{"formula": "MgZn2O3", "sg": "Amm2", "case": "Fe(Zn) (site 3 of 4), 1-in-8 replacement", "xc": "DSH", "remark": "doubtful", "calculated maximum gap around the Fermi energy [eV]": 2.222, "calculated HOMO-LUMO gap [eV]": 2.222, "expt.": "MgZn2O3 (alloy, P63mc): band gap = 3.99 eV (film, optical transmission)"}
{"formula": "Mg6VZnO8", "sg": "P4/mmm", "case": "neutral O vacancy (next to 5 Mg and 1 V), 32-atom cell", "xc": "HSEsol", "calculated maximum gap around the Fermi energy [eV]": 2.096, "calculated HOMO-LUMO gap [eV]": 2.096, "net magnetic moment of the simulation cell (spin only) [Bohr magnetons]": 6, "maximum site-projected spin moment [Bohr magnetons]": 2.368}
{"formula": "WMoS2Te2", "sg": "R3m", "xc": "M06-2X", "calculated maximum gap around the Fermi energy [eV]": 2.756, "calculated HOMO-LUMO gap [eV]": 2.756}
{"formula": "MnBiVO5", "sg": "P1", "case": "Ti(V), 1-in-4 replacement", "xc": "DD-PBE0", "calculated maximum gap around the Fermi energy [eV]": 2.508, "calculated HOMO-LUMO gap [eV]": 2.508, "net magnetic moment of the simulation cell (spin only) [Bohr magnetons]": 1, "maximum site-projected spin moment [Bohr magnetons]": 4.342, "expt.": "undoped MnBiVO5 (P-1): band gap = 1.8 eV (powder, diffuse reflectance)"}